When euclase (AlBeHO<sub>5</sub>Si) is calculated with RPBE, the lattice constant a is 4.724 Å, the lattice constant b is 14.631 Å, the lattice constant c is 4.867 Å and the cell angle β is 100.50 degrees. In experiments on AlBeHO5Si (P21/c), c = 4.633 Å (euclase, monoclinic, single crystal, 300 K, P21/a setting, single-crystal XRD, on the paper's own axes).

We ran DFT-PBEsol on chromium(II) orthosilicate (Cr<sub>2</sub>SiO<sub>4</sub>) in Fddd (remark: it relaxed far from the starting structure) and found that its lattice constant a is 5.787 Å, its lattice constant b is 9.625 Å and its lattice constant c is 10.627 Å. Experimentally, Cr2SiO4 (Fddd) has a = 5.7, b = 9.585, c = 11.165 Å (diffraction, on the paper's own axes).

When brannerite-type magnesium metavanadate is calculated with DFT-PBE (remark: it relaxed far from the starting structure), the lattice constant a is 10.122 Å, the lattice constant c is 7.085 Å and the cell angle β is 96.49 degrees. In experiments on it, a = 9.28, b = 3.501, c = 6.731 Å (powder, X-ray diffraction, on the paper's own axes).

When Ag<sub>2</sub>KS<sub>4</sub>Sb in I-42m is calculated with BLYP (remark: it relaxed far from the starting structure), the lattice constant a is 6.808 Å and the lattice constant c is 10.028 Å. Experimentally, it has a = 6.886, c = 8.438 Å (crystal structure determination).